Computed values

Task: estimate the B3LYP result for barium manganese trioxide (BaMnO₃) (space group P6₃mc).
Answer: mean atomic volume 14 A^3/atom
In the lab, BaMnO3 (P63/mmc) shows a volume of 13.03 Å³/atom (diffraction).

Q: What does DFT (PBE) give for CoTiO3 (space group R-3)?
A: The ΔEf is -2.1 eV atom⁻¹.
Experimentally, CoTiO3 (R-3) has a formation enthalpy of -2.5027 eV/atom (298 K).